Calculated properties

- CsRaBiTeO6 (P4/nmm): r2SCAN E_f -1.75 eV atom⁻¹
- LaAl3(20-21) (P63/mmc, #194): r2SCAN (remark: perhaps lowered by a distortion) specific surface energy 1.06 J/m2
- Mo8Tc16AlSi7H (Cm, #8), no spin: r2SCAN E_f -0.28 eV atom⁻¹
- Laves phase CsBi2 (Fd-3m): r²SCAN+rVV10 shear modulus G 13 GPa, Young modulus 33 GPa
- Sr2TaO4 (I4/mmm): r2SCAN largest atomic magnetic moment 0.22 Bohr magnetons, saturation magnetisation μ_0M_s 0.00 T, spin polarization ratio at the Fermi energy (absolute value) 0.00 %, min(E_non-FM) − EFM -16 meV per magnetic atom
- ZrWC2(10-11) (P63/mmc, #194): r2SCAN specific surface energy 2.83 J/m2
- ThZr2O6 (P-1, #2): r2SCAN shear modulus G 85 GPa, Young modulus 220 GPa
- LaNb4S8 (P63/mmc): r2SCAN cell volume per atom 22.0 Å³ per atom
- LiCu2PS4 (Pnma, #62): HSE06+D3 calculated E_gap 2.65 eV
- Na3LiP2O7 (C2221): r²SCAN+rVV10 ρ 2.78 g/cc, energy above the lowest-energy combination of other phases -8 meV atom⁻¹, E_coh 4.95 eV atom⁻¹
- Sr2ZnO3(100) (Immm, #71): r2SCAN valence band maximum below the vacuum level 2.91 eV
- NbTe (P63/m): r2SCAN largest atomic magnetic moment 0.65 Bohr magnetons, saturation magnetisation μ_0M_s 0.00 T, spin polarization ratio at the Fermi energy (absolute value) 0.00 %, min(E_non-FM) − EFM -22 meV per magnetic atom
- AgTaO3(0001) (R-3, #148), slab: large: the study of adsorption in HSE06 (starting from r²SCAN's structures) CO adsorption energy (HSE06) -0.62 eV
- CaMg2N2 (P-3m1): HSE06 calculated Eg^dir 3.30 eV [experiment: band gap 3.2 eV (trigonal P-3m1, powder, 300 K, diffuse reflectance)]
- RuTe2 (Pa-3): r²SCAN+rVV10 calculated Eg^dir 0.48 eV
- AgCd2AlS4(001) (I-42m, #121): r2SCAN specific surface energy 0.58 J/m2
- Zn4PtO5 (P42/mmc, #131): r2SCAN incompressibility 160 GPa
- Sr2CaZnGaAsO4 (P21/m, #11): HSE06 calculated Eg^dir 1.02 eV, calculated band gap with SOC 0.94 eV
- NiGa4 (I4/mmm): r2SCAN magnetic moment 0.00 μB/atom
- Li2SrRuSi (P4/nmm, #129): r2SCAN cell volume per atom 22.6 Å³ per atom
- La3BSb (Pm-3m, #221): r2SCAN E_f -0.57 eV atom⁻¹
- MoGa2 (Fddd), (001) surface: r2SCAN WF 4.27 eV
- Li2Hf3N4 (P63/mmc, #194): r2SCAN cell volume per atom 10.6 Å³ per atom
- ordered Sn0.5Ge0.5Se2(110) (I-4, #82): r²SCAN+rVV10 specific surface energy 0.45 J/m2
- ordered MgTe0.5S0.5(320) (Pna21, #33): r²SCAN+rVV10 specific surface energy 0.55 J/m2
- ordered Cs0.5K0.5Sc4Zr3N8 (P2/m, #10): r2SCAN Wulff-shape surface energy Σγ_hkl A_hkl/ΣA_hkl 0.57 J/m2, Wulff area fraction of the main facet family 75 %, flatness of the equilibrium crystal habit 5.86, equilibrium crystal shape (ECS) elongation 1.56, sphericity of the Wulff shape 0.50, formation energy of a 5-nanometer particle -1.781 eV atom⁻¹
- CoIr14Ga15Al (R3m, #160): r2SCAN cell volume per atom 13.9 Å³ per atom
- CaIn2Se4(011) (Fddd, #70): r²SCAN+rVV10 specific surface energy 0.40 J/m2
- Cu2Al2W3MoO16 (P1): HSE06 magnetic moment 0.00 μB/atom
- TaNi4Be(10-11) (R3m, #160): RPBE DFT (RPBE) adsorption energy for H* -0.68 eV, DFT (RPBE) adsorption energy for N* -0.73 eV, hydrogen adsorption energy minus nitrogen adsorption energy calculated with the RPBE functional 0.05 eV
- LiCuAl (P3m1, #156): r²SCAN, Reuss's bound at 300 K BR (300 K, r2SCAN) 74.1 GPa
- Nb2CoAl3 (P4/mmm): r2SCAN (remark: the magnetic order is undecided) largest atomic magnetic moment 0.82 Bohr magnetons, saturation magnetisation μ_0M_s 0.00 T, spin polarization ratio at the Fermi energy (absolute value) 0.00 %, min(E_non-FM) − EFM -4 meV per magnetic atom